Formula & Space group & Case & Method & Remark & Result & observed \\
\hline
yttrium barium copper oxide & Pmmm & - & revPBE & the same as without the splitting, since it is a metal in revPBE & highest zone-center phonon frequency with LO-TO splitting 538 cm^-1 & - \\
AlNb₂C MAX phase & P6₃/mmc & - & HSEsol & - & enthalpy of formation -0.68 eV per atom & - \\
chalcopyrite lithium indium telluride & - & - & optB88-vdW & - & a 6.501 Å; c-axis length 12.785 Å & a = 6.419, c = 12.486 Å (tetragonal) \\
AuTeI & P2₁/c & r2SCAN+rVV10 optimized structure & QSGW & - & calculated band gap 1.69 eV & optical gap 0.9 eV (approximate value, spectral reflectance) \\
chalcopyrite copper gallium diselenide & - & - & rev-vdW-DF2 & - & elastic stiffness constant C33 85.7 GPa; elastic stiffness constant C44 38.2 GPa; elastic stiffness constant C66 38.7 GPa & - \\
Pd2TiIn & Fm-3m & - & DFT-PBEsol & - & μ_spin(Ti) 0.00 μB & - \\
1T-nickel ditelluride & P3̄m1 & - & B3LYP & - & magnetization M 0.08 μB/atom & - \\
AlB2-type HfB2 & P6/mmm & - & DFT-PBE & - & K0 250 GPa & bulk modulus 210 GPa (298 K, derived from measured Young's and shear moduli; common value for TiB2, ZrB2 and HfB2) \\
Ga2Sn2S5 & Pna21 & on the r2SCAN structure & B3LYP & - & calculated lowest direct bandgap 2.89 eV & - \\
Cs2Cd3Te4 & Ibam & - & DFT-PBE & - & volume 40.6 Å^3/atom & volume 37.08 Å³/atom (diffraction) \\
BiTl₂P₂S₇ & C2/c & - & AM05 & - & volume 27.1 Å^3/atom & volume 25.30 Å³/atom (175 K, diffraction) \\
antifluorite Li2Se & Fm-3m & - & optB86b-vdW & - & calculated lowest direct bandgap 3.43 eV & - \\
cadmium chloride & R3̄m & - & SCAN & - & enthalpy of formation -1.36 eV per atom & formation enthalpy -389 kJ/mol, or -1.344 eV/atom (298 K) \\
GdNO₅H₂ & P2₁ & - & AM05 & - & a 6.390 Å; b-axis length 3.711 Å; c-axis length 7.800 Å; unit cell parameter beta 95.47 deg & - \\
scheelite-type barium tungstate & I4₁/a & - & rev-vdW-DF2 & - & K0 62 GPa & bulk modulus 52 GPa (scheelite, 300 K, powder x-ray diffraction under pressure) \\
Co3O4 & Fd-3m & - & PBE0 & - & highest zone-center phonon frequency with LO-TO splitting 747 cm^-1 & - \\
YCl3 & C2/m & - & MS2 & - & volume 33.0 Å^3/atom & volume 31.05 Å³/atom (diffraction) \\
Th3P4-type Nd₃Te₄ & - & - & RPBE & - & volume 32.1 Å^3/atom & volume 29.95 Å³/atom (diffraction) \\
Cs2TlAgBr6 & Fm-3m & - & DFT-HSE06 & - & calculated lowest direct bandgap 0.14 eV & band gap 0.95 eV (double perovskite, direct, parity-forbidden transition) \\
matlockite-type strontium chlorofluoride & P4/nmm & - & PBE+D3 & - & isotropic modulus of rigidity 25.8 GPa; orientation-averaged Young's modulus 66.3 GPa; Poisson's ratio of a randomly oriented polycrystal 0.287; elastic stiffness constant C11 87.8 GPa; elastic stiffness constant C12 28.1 GPa; elastic stiffness constant C13 39.9 GPa & C11 93.8 GPa (ultrasonic and Brillouin scattering), C12 29.6 GPa (ultrasonic and Brillouin scattering) \\
vanadium(III) chloride & R3̄ & - & LAK & - & enthalpy of formation -1.76 eV per atom & formation enthalpy -580.8 kJ/mol, or -1.505 eV/atom (298 K, standard value quoted from the CRC Handbook) \\
tungsten & - & - & PBE+D3 & - & elastic stiffness constant C33 549 GPa; elastic stiffness constant C44 156 GPa; elastic stiffness constant C66 156 GPa & C44 151.4 GPa (single crystal) \\
niobium pentabromide & P1̄ & r2SCAN+rVV10 optimized structure & HISS & - & calculated band gap 2.78 eV & NbBr5 (phase not stated): band gap 2.0 eV \\
CsSc(SeO3)2 & Pnma & - & vdW-DF-cx & - & a 17.545 Å; b-axis length 5.642 Å; c-axis length 6.870 Å & a = 17.48, b = 5.604, c = 6.992 Å (298 K, diffraction, on the paper's own axes) \\
cubic urania & - & - & B3LYP & - & volume 14.0 Å^3/atom & volume 13.63 Å³/atom (diffraction) \\
γ′-trinickel aluminide & Pm3̄m & - & PBE+D3 & - & K0 200 GPa & bulk modulus 173.9 GPa (single crystal) \\
alpha-Ta5Si3 & I4/mcm & - & PBE0 & - & volume 15.7 Å^3/atom & volume 15.44 Å³/atom (diffraction) \\
pretulite (scandium phosphate) & - & - & HSE06+D3 & - & a 6.541 Å; c-axis length 5.758 Å & a = 6.573, c = 5.792 Å (powder X-ray diffraction) \\
ZnCr2O4 & Fd-3m & - & DFT-PBEsol & - & a 8.268 Å & a = 8.327 Å (spinel, X-ray diffraction) \\
ilmenite iron(II) titanate & - & using the r2SCAN+U-optimized structure & B3LYP & - & calculated lowest direct bandgap 2.82 eV & - \\
AlTi₂N MAX phase & - & - & rev-vdW-DF2 & - & K0 160 GPa & bulk modulus 169 GPa (MAX phase) \\
FeBiBa₂S₅ & Pnma & - & r²SCAN+rVV10, corrected for spin-orbit coupling & - & enthalpy of formation -1.42 eV per atom & - \\